barium perrhenate (space group R-3) was studied in HSE06 hybrid DFT, where its calculated minimum vertical gap between the valence and conduction bands equals 5.76 eV.
Within HSE06 hybrid DFT, Cs2BrClF2 (space group R-3m) is found to have a calculated minimum vertical gap between the valence and conduction bands of 4.73 eV.
O4SnTi (space group P2/c) was studied in HSE06 hybrid DFT, where its calculated minimum vertical gap between the valence and conduction bands equals 4.58 eV.
Within HSE06 hybrid DFT, Nd2CuO4-type La2O4Pd is found to have a calculated minimum vertical gap between the valence and conduction bands of 1.34 eV.
Na2Cu2ZrS4 (space group C2/m) was studied in HSE06 hybrid DFT, where its calculated minimum vertical gap between the valence and conduction bands equals 0.84 eV, its ρ_calc equals 3.88 g/cm³ and its ΔE vs. competing phases equals 0 meV/atom.
CrVO4-type titanium(III) phosphate was studied in HSE06 hybrid DFT, where its calculated minimum vertical gap between the valence and conduction bands equals 3.28 eV.
Within HSE06 hybrid DFT, potassium borohydride (space group P3m1) is found to have a calculated minimum vertical gap between the valence and conduction bands of 7.70 eV.
alpha-magnesium chloride (space group R-3m) was studied in HSE06 hybrid DFT, where its calculated minimum vertical gap between the valence and conduction bands equals 6.89 eV. As measured, it has a band gap of 9.2 eV.
ordered HfSe0.4S2.6 (space group P2_1/m) was studied in HSE06+D3, where its calculated minimum vertical gap between the valence and conduction bands equals 1.92 eV, its ρ_calc equals 6.15 g/cm³ and its ΔE vs. competing phases equals -4 meV/atom.
rubidium hexafluoronickelate(IV) (space group Fm-3m) was studied in r2SCAN+rVV10, where its calculated minimum vertical gap between the valence and conduction bands equals 2.57 eV.
Within HSE06 hybrid DFT, HLiO4W (space group P-1) is found to have a calculated minimum vertical gap between the valence and conduction bands of 5.10 eV.
Within HSE06 hybrid DFT, BN2Na3 (space group I4/mmm) is found to have a calculated minimum vertical gap between the valence and conduction bands of 2.46 eV, a ρ_calc of 2.11 g/cm³ and a ΔE vs. competing phases of 64 meV/atom. In experiments on BN2Na3 (monoclinic, P21/c), the density is 2.15 g/cm³ (X-ray density from lattice parameters).
AgPt3Sb3Zr2 (space group Imm2) was studied in r2SCAN+rVV10, where its calculated minimum vertical gap between the valence and conduction bands equals 0.55 eV.
BaCl4Pb (space group I4_1/amd) was studied in HSE06 hybrid DFT, where its calculated minimum vertical gap between the valence and conduction bands equals 5.29 eV.
Within r2SCAN+rVV10, boron triiodide (space group P6_3/mmc) is found to have a calculated minimum vertical gap between the valence and conduction bands of 2.67 eV.
ordered W0.5Mo0.5S2 (space group P-6m2) was studied in HSE06 hybrid DFT, where its calculated minimum vertical gap between the valence and conduction bands equals 1.90 eV. Measurements on W0.5Mo0.5S2 (alloy, P63/mmc) find a smallest direct gap of 1.85 eV (photoluminescence).
Be3Po4Zn (space group I-42m) was studied in HSE06 hybrid DFT, where its calculated minimum vertical gap between the valence and conduction bands equals 1.85 eV.
BeO4Rb2Si (space group C2) was studied in HSE06 hybrid DFT, where its calculated minimum vertical gap between the valence and conduction bands equals 6.08 eV.
TlBiS2 (space group R-3m) was studied in HSE06 hybrid DFT, where its calculated minimum vertical gap between the valence and conduction bands equals 0.83 eV and its calculated band gap with SOC equals 0.26 eV. In experiments on it, the band gap is 0.4 eV.
Within HSE06 hybrid DFT, ScNbO3F2 (space group Pc) is found to have a calculated minimum vertical gap between the valence and conduction bands of 4.77 eV.
Within HSE06 hybrid DFT, γ-gallium selenide (space group R3m) is found to have a calculated minimum vertical gap between the valence and conduction bands of 1.65 eV. Experiment gives it a band gap of 2.0 eV.
K2PtCl6-type thallium zirconium chloride was studied in HSE06 hybrid DFT, where its calculated minimum vertical gap between the valence and conduction bands equals 4.69 eV.
cesium hexachloroplumbate(IV) (space group P-3m1) was studied in HSE06 hybrid DFT, where its calculated minimum vertical gap between the valence and conduction bands equals 2.52 eV.
Within HSE06 hybrid DFT, Pr3CBr5 (space group P-1) (remark: 4f levels left out) is found to have a calculated minimum vertical gap between the valence and conduction bands of 0.93 eV.
TlVO2F2 (space group P21) was studied in HSE06 hybrid DFT, where its calculated minimum vertical gap between the valence and conduction bands equals 2.84 eV and its calculated band gap with SOC equals 2.61 eV.
Mo2Se6W (space group P3m1) was studied in HSE06 hybrid DFT, where its calculated minimum vertical gap between the valence and conduction bands equals 1.68 eV.
O4SeTe (space group Cc) was studied in HSE06 hybrid DFT, where its calculated minimum vertical gap between the valence and conduction bands equals 4.87 eV.
sodium zinc antimonide (space group Pnma) was studied in HSE06 hybrid DFT, where its calculated minimum vertical gap between the valence and conduction bands equals 0.94 eV.
Ac2CaHfS6 (space group P2_1/c) was studied in HSE06 hybrid DFT, where its calculated minimum vertical gap between the valence and conduction bands equals 3.14 eV.
AuSbTe (space group Pca2_1) was studied in HSE06 hybrid DFT, where its calculated minimum vertical gap between the valence and conduction bands equals 0.57 eV.
Cr2GaSc (space group Fm-3m) was studied in HSE06 hybrid DFT, where its calculated minimum vertical gap between the valence and conduction bands equals 1.85 eV.
zinc silicon arsenide (space group Pna2_1) was studied in HSE06 hybrid DFT, where its calculated minimum vertical gap between the valence and conduction bands equals 1.87 eV, its ρ_calc equals 4.65 g/cm³ and its ΔE vs. competing phases equals 7 meV/atom. In the lab, ZnSiAs2 (I-42d) shows a smallest direct gap of 2.13 eV (300 K, A transition, electroreflectance) and a density of 4.69 g/cm³ (298 K, pycnometry).